HSE06@PBE run on In4Se3S, sheet, +4% biaxial strain in its plane (remark: doubtful) finished: electron affinity = 4.82 eV
Stillinger-Weber (force field) run on cubic zinc sulfide, under biaxial strain of +1% in the (111) plane (remark: without LO-TO splitting) finished: top zone-centre optical mode = 470 cm⁻¹; vs expt.: unstrained ZnS (F-43m): highest zone-centre phonon 276.9 cm⁻¹ (inelastic neutron scattering at room temperature)
GW (G0W0 from PBE) run on lithium indium oxide (LiInO2) (P-6m2) finished: calculated lowest direct bandgap = 1.865 eV
EAM (force field) run on AgPtCu (P3m1) finished: mean atomic volume = 14.4 Å³/atom